Formula & Space group & Case & experiment & Theory & Remark & Theoretical electronic band gap [eV] \\
\hline
(010)-oriented Ir2NiCu2Al5 surface & Amm2 & 8.3 Å thick layer & - & hybrid DFT (HSE06) & - & 0.00 \\
(110)-oriented RuZn4 surface & I4/m & 13.2 Å thick layer & - & hybrid DFT (HSE06) & - & 0.00 \\
AlSb & Cmcm & - & AlSb (F-43m): band gap 1.6 eV & HSE12 & - & 0.00 \\
Sr2CuP2O8 & C2/m & - & - & DFT-PBEsol & not the ground state & 0.40 \\